Computed values

At the LAK level, zinc-blende GaN (F-43m) shows a cell volume per atom of 12 Å³/atom. Experimentally, GaN (P63mc) has a volume of 11.52 Å³/atom (diffraction).
According to DFT (PBEsol), LiBaBi (P6₃/mmc) has a Debye characteristic temperature from elastic data of 200.8 K.
At the DFT (PBEsol) level, GeSiC₂ (P4̄m2) (-2% isotropic strain within the (100) plane) shows a bulk modulus B of 232 GPa.
At the DFT (PBEsol) level, RbO₃Br (R3m) (-1% isotropic strain within the (0001) plane) shows a cell volume per atom of 17 Å³/atom.
According to DFT (PBEsol), CuAl (P6̄m2) has a Debye characteristic temperature from elastic data of 429.1 K.
At the DFT (PBEsol) level, rocksalt CaO shows an a-axis lattice constant of 4.776 angstrom, a mass density of 3.419 g cm⁻³ and an avg. NN distance r_NN of 2.388 angstrom. In the lab, it shows a = 4.81 Å (cubic, powder, 298 K, X-ray diffraction) and a density of 3.3 g/cm³ (298 K).
At the DFT (PBE) level, low quartz (SiO₂) (ε_biax = +2.4% in the (0001) plane, all other strains zero) shows a calculated VBM–CBM gap of 6.1 eV. Experimentally, unstrained SiO2 (α-quartz, P3121) has a band gap of 8.9 eV.
At the AM05 level, wurtzite BN shows a cell volume per atom of 6 Å³/atom. When BN (F-43m) is measured, the volume is 5.91 Å³/atom (diffraction).